Crystal; Space group; System; Theory; Remark; Result; measured
orthorhombic perovskite strontium plumbate; -; -; r2SCAN+rVV10; -; bulk modulus 129 GPa; -
magnesium molybdate (MgMoO4); P-42_1m; NSP calculation; r2SCAN+U; -; volume 11 Å³/atom; MgMoO4 (C2/m): volume 13.23 Å³/atom (293 K, diffraction)
As4Te4(120); P2_1/c; -; r2SCAN+rVV10; -; surface energy 0.2 J/m2; -
Cr2O5; Pmmn; -; r2SCAN+U; -; magnetic moment 0.0 μB/atom; -
Sr2AuHgGeAs; Pmma; -; r2SCAN+rVV10; -; "density 7.83 g/cm³; energy above competing phases 27 meV/atom; cohesive energy 3.42 eV/atom; states at Fermi level 0.08 per eV per atom"; -
OsCr3O6F2; P2; -; r2SCAN+rVV10; -; volume 10 Å³/atom; -
AlCo3; P4/mmm; -; DFT (r2SCAN); -; volume 11 Å³/atom; -
MoCoNi2O6; P-1; -; r2SCAN+U; the magnetic order is undecided; "largest atomic moment 2.61 μB; magnetisation 0.06 T; lead of parallel spins over the best other order -64 meV per magnetic atom"; -
AuPSe4; P-1; -; rev-vdW-DF2; -; theoretical band gap 0.7 eV; -
trigonal silver fulminate (AgCNO); -; -; r2SCAN+rVV10; -; volume 16 Å³/atom; volume 16.27 Å³/atom (diffraction)
Ni13Mn3Er4B4; Amm2; -; DFT (r2SCAN); -; bulk modulus 159 GPa; -
lithium vanadium oxyfluoride (Li2VO2F); Cmcm; -; r2SCAN+U; -; volume 9 Å³/atom; -
BiGaMg(10-10); P3m1; -; r2SCAN+rVV10; perhaps lowered by a distortion; surface energy 0.5 J/m2; -
CoBaTe3; P2_1/m; -; DFT (r2SCAN); -; volume 31 Å³/atom; -
Ga11Cu6Ba2; R-3m; -; DFT (r2SCAN); -; volume 18 Å³/atom; -
RuTiTeO7; Pmn2_1; -; r2SCAN+rVV10; -; magnetic moment 0.0 μB/atom; -
OsNbO4; I41/a; -; DFT (r2SCAN); -; "density 8.59 g/cm³; energy above competing phases 58 meV/atom; cohesive energy 6.34 eV/atom; states at Fermi level 0.06 per eV per atom"; -
MnInO(AsO4); P1; -; r2SCAN+U+rVV10; -; volume 13 Å³/atom; -
CoVWN4; P-4m2; -; DFT (r2SCAN); -; "density 7.83 g/cm³; energy above competing phases 142 meV/atom; cohesive energy 5.67 eV/atom; states at Fermi level 0.21 per eV per atom"; -
AlPtTiLi; F-43m; -; DFT (r2SCAN); -; volume 14 Å³/atom; -
AlNi3Mn4(010); Imm2; -; DFT (r2SCAN); -; work function 4.2 eV; -
Gd2NbO5; P2/c; -; DFT (r2SCAN); -; formation energy -3.3 eV/atom; -
Co12Zr2P7; P-6; -; DFT (r2SCAN); -; bulk modulus 232 GPa; -
B5C2; C2/c; -; DFT (r2SCAN); -; volume 7 Å³/atom; -
Be2N3O9F; C2; -; r2SCAN+rVV10; -; "shear modulus 6 GPa; Young's modulus 17 GPa"; -
Nb3YC3; R3m; -; DFT (r2SCAN); -; "density 6.99 g/cm³; energy above competing phases 65 meV/atom; cohesive energy 7.18 eV/atom; states at Fermi level 0.31 per eV per atom"; -
VGa2CuN4; Pc; -; DFT (r2SCAN); -; formation energy -0.5 eV/atom; -
AuSbO2; C2/c; -; r2SCAN+rVV10; -; magnetic moment 0.0 μB/atom; -
BeNiTi2; Pmmn; -; DFT (r2SCAN); -; volume 13 Å³/atom; -
Zn6MoNb2; P-3m1; -; DFT (r2SCAN); -; volume 14 Å³/atom; -
SiNBr; Pca2_1; -; G0W0 from r2SCAN (with r2SCAN's spin-orbit coupling added); -; "theoretical least direct gap by G0W0 with spin-orbit coupling 6.91 eV; theoretical excess of the least direct gap over the band gap by G0W0 with spin-orbit coupling 0.00 eV"; -
Ca3S4; P2/m; NSP calculation; r2SCAN+rVV10; -; formation energy -2.0 eV/atom; -